We ran r²SCAN+D4 on B4 magnesia (+5.4% [1-100]/[0001] shear strain) (remark: without LO-TO splitting) and found that its highest zone-center phonon is 546 cm⁻¹. In the lab, unstrained MgO (rocksalt, Fm-3m) shows a highest zone-centre phonon of 396 cm⁻¹ (single crystal, 300 K, infrared spectroscopic ellipsometry).

We ran DFT-PBEsol on TiV2NbO8 in Immm and found that its formation energy is -2.69 eV per atom.

When hcp Ag in P63/mmc is calculated with DFT (LDA), the density of states within about 0.2 eV of the Fermi level is 0.276 states/eV per atom and the mean Fermi velocity is 13.39 10⁵ m/s.

We ran TPSS on tetragonal ordered Ba0.5Sr0.5F2 in P4/mmm, tetragonal and found that its volume is 18.5 Å³ per atom.